| Formula | Symmetry | Case | Theory | Remark | Result | experimental value |
|---|---|---|---|---|---|---|
| HfTi7N8O4 | Imm2, #44 | constrained to the HfZr7N8O4 lattice | HSE06 | - | calculated lowest direct bandgap 1.946 eV | - |
| Rb2MgIBr3 | Immm, #71 | - | GW (G0W0@HSE06) | - | calculated lowest direct bandgap 6.283 eV | - |
| MoCl6 | P-31m | - | GW (G0W0@HSE06) | - | calculated lowest direct bandgap 2.489 eV | - |
| RbCdCl2Br | P4/mmm, #123 | - | r2SCAN+D3(BJ) | - | calculated lowest direct bandgap 2.770 eV | - |
| CdSnZn2O4 | P2/m, #10 | - | r2SCAN | - | calculated lowest direct bandgap 1.339 eV | - |
| C5H12O4 | I-4, #82 | at 2 gigapascals | LDA | - | calculated lowest direct bandgap 5.094 eV | - |
| orthorhombic germanium(II) sulfide | Pnma, #62 | sheared by +1.8% between the [010] and [001] axes | PBE0-1/3 | - | calculated lowest direct bandgap 3.002 eV; median photon energy of the optical transitions 6.324 eV | unstrained GeS (Pnma): smallest direct gap 1.59 eV (single crystal, 295 K, photoreflectance) |
| CdZn3Se3Te | R3m, #160 | - | GW (G0W0@r2SCAN) | - | calculated lowest direct bandgap 1.800 eV | - |
| MgCu2SiTe3S | Pc, #7 | - | PBEsol+D3(BJ) | - | calculated lowest direct bandgap 0.945 eV | - |
| barium monoselenide | P6_3/mmc, #194 | - | TPSSh | - | calculated lowest direct bandgap 3.271 eV | BaSe (NaCl structure, Fm-3m): smallest direct gap 3.66 eV (2 K, at X) |
| Cd4HgZnTe6 | P3m1, #156 | uniaxial [0001] strain of +3%, laterally clamped | WC | doubtful: the gap is so narrow that the bands may be crossed or inverted | calculated lowest direct bandgap 0.082 eV | - |
| BaP2O4H4 | Ccce, #68 | - | DD-r2SCANH | - | calculated lowest direct bandgap 8.545 eV | - |
| Cd7HgSeTe7 | Pmm2, #25 | - | M06 | - | calculated lowest direct bandgap 1.464 eV | - |
| Zn4HfGeO8 | C2/m, #12 | - | r2SCAN | - | calculated lowest direct bandgap 2.289 eV | - |
| AlBNP | C2/m, #12 | - | optB88-vdW | - | calculated lowest direct bandgap 1.600 eV | - |
| C2Br6Zn | P2_1/c, #14 | at 2 gigapascals | LDA | - | calculated lowest direct bandgap 2.352 eV | - |